Simulation summary

1. intermetallic Mo3Pt (#10): DFT (PBEsol) (remark: without LO-TO splitting) highest zone-center phonon 222 cm⁻¹
2. gold cobalt telluride (AuCoTe2) (#194): DFT (PBEsol) (remark: without LO-TO splitting) highest zone-center phonon 257 cm⁻¹
3. intermetallic MgAgSn2 (#123): PET-OMAD-S (machine-learned potential) (remark: without LO-TO splitting) highest zone-center phonon 205 cm⁻¹
4. intermetallic Nb3Au2 (#139), -1.5% uniaxial strain along [100]: hybrid DFT (HSE06) (remark: without LO-TO splitting) highest zone-center phonon 255 cm⁻¹
5. MgAsTe (Pmn21): DFT (PBEsol) (remark: without LO-TO splitting) highest zone-center phonon 271 cm⁻¹
6. intermetallic VWRhPd (#47): HSE12 (remark: without LO-TO splitting) highest zone-center phonon 261 cm⁻¹
7. NaLi2BiI6 (R3): DFT (PBEsol) (remark: without LO-TO splitting) highest zone-center phonon 222 cm⁻¹
8. ordered Ga0.8Al0.2P0.4As0.6 (#160), -1.5% biaxial strain in the (0001) plane: DFT (PBEsol) (remark: without LO-TO splitting) highest zone-center phonon 429 cm⁻¹
9. AuAg4 (I4/m), at 2.5 GPa: hybrid DFT (HSE06) (remark: without LO-TO splitting) highest zone-center phonon 152 cm⁻¹
10. Ca2MgZn3 (R-3m): PET-MAD-S 1.6 (machine-learned potential) (remark: without LO-TO splitting) highest zone-center phonon 261 cm⁻¹
11. francium gold copper selenide (FrAu2CuSe2) (#12), +2% uniaxial strain along [010]: DFT (PBEsol) (remark: without LO-TO splitting) highest zone-center phonon 305 cm⁻¹
12. rubidium cesium calcium hydride (RbCsCaH4) (#107): r2SCAN+D3(BJ) (remark: without LO-TO splitting) highest zone-center phonon 1130 cm⁻¹
13. Rb3NaAuICl2 (#6): r2SCAN+D3(BJ)-ATM (remark: without LO-TO splitting) highest zone-center phonon 157 cm⁻¹
14. La2AgAuIn2Ga4 (#5), -1.6% biaxial strain in the (001) plane: DFT (r2SCAN) (remark: without LO-TO splitting) highest zone-center phonon 232 cm⁻¹
15. Rh2Ga2Sn (P-3m1): DFT (PBEsol) (remark: without LO-TO splitting) highest zone-center phonon 238 cm⁻¹
16. HfSn2S4Se2 (#8), +1.2% biaxial strain in the (001) plane: rVV10 (remark: without LO-TO splitting) highest zone-center phonon 300 cm⁻¹
17. Sc2Zr2CoNiZn2 (#107), at 2 GPa: DFT (PBEsol) (remark: without LO-TO splitting) highest zone-center phonon 263 cm⁻¹
18. SrAl2O4 (Pnma), at 5 GPa: DFT (r2SCAN) (remark: without LO-TO splitting) highest zone-center phonon 792 cm⁻¹
19. 1T-HfS2 (P-3m1), +3.6% uniaxial strain along [1-100]: r2SCAN+D3(BJ) (remark: without LO-TO splitting) highest zone-center phonon 331 cm⁻¹; vs expt.: unstrained HfS2 (P-3m1): highest zone-centre phonon = 338 cm⁻¹ (Raman at room temperature)
20. Ag2ZnSiO4 (#7), +0.5% uniaxial strain along [001]: DFT (PBEsol) (remark: without LO-TO splitting) highest zone-center phonon 899 cm⁻¹
21. TaMoVCrC2 (P4mm), -2% uniaxial strain along [110]: hybrid DFT (HSE06) (remark: without LO-TO splitting) highest zone-center phonon 721 cm⁻¹
22. Heusler FeCo2Ge, +0.8% uniaxial strain along [111]: MACE-MPA-0 (machine-learned potential) (remark: without LO-TO splitting) highest zone-center phonon 220 cm⁻¹
23. magnesium scandium boride (MgSc2B6) (#191): DFT (PBEsol) (remark: without LO-TO splitting) highest zone-center phonon 777 cm⁻¹
24. IrS2 (iridium disulphide) (#136): DFT (PBEsol) (remark: without LO-TO splitting) highest zone-center phonon 487 cm⁻¹